Calculations on Au$_4$AgPd (C2/m, no. 12) with r²SCAN yield an imaginary part of the interband dielectric function at 0.5 eV of 55, an imaginary part of the interband dielectric function at 0.75 eV of 25, an imaginary part of the interband dielectric function at 1 eV of 11, an imaginary part of the interband dielectric function at 1.25 eV of 9.2, an imaginary part of the interband dielectric function at 1.5 eV of 10 and an imaginary part of the interband dielectric function at 2 eV of 11.
With r²SCAN+U shifted to the HSE06 gap, we obtain for Li2CoGeO4 (Pc) a refractive index n (λ → ∞) of 1.75, an ion-clamped dielectric constant of 3.07, a refractive index n (λ = 589 nm) of 1.78, a static electronic birefringence of 0.015, a birefringence at 589 nm of 0.017 and an Abbe number of 39.
With r²SCAN, we obtain for Ga$_2$Ni$_3$Ti (P-3m1, no. 164) an average Bader charge of Ti of 1.41 e, an average Bader charge of Ni of -0.57 e and an average Bader charge of Ga of 0.15 e.
With r²SCAN, we obtain for Ti2RhCu (P4/mmm) an average Bader volume per Ti atom of 10.3 Å³, an average Bader volume per Rh atom of 20.4 Å³ and an average Bader volume per Cu atom of 17.0 Å³.
With r²SCAN, we obtain for Hf$_4$Sb$_3$ (I-43d, no. 220) a density of states at the Fermi level with spin-orbit coupling of 0.67 per eV per atom.
Calculations on RbNaNpCl5 (C2/c) with r²SCAN+U yield an occupation n_4p per Rb atom of 6.0, a mean energy of the filled rubidium 4p states measured from the valence band edge of -10.57 eV, an occupation n_6d per Np atom of 1.6, an occupation n_5f per Np atom of 4.2, a mean energy of the filled neptunium 5f states measured from the valence band edge of -0.35 eV and an occupation n_3p per Cl atom of 5.5.
Calculations on Heusler InZrCu$_2$ with r²SCAN yield a volume of 16.3 Å³ per atom. When it is measured, the volume is 16.15 Å³/atom (diffraction).
Calculations on SnFe$_3$Ge$_2$ (P6/mmm, no. 191) with r²SCAN yield a resistivity–mean free path product along the worst axis of 42.6 ×10⁻¹⁶ Ω m².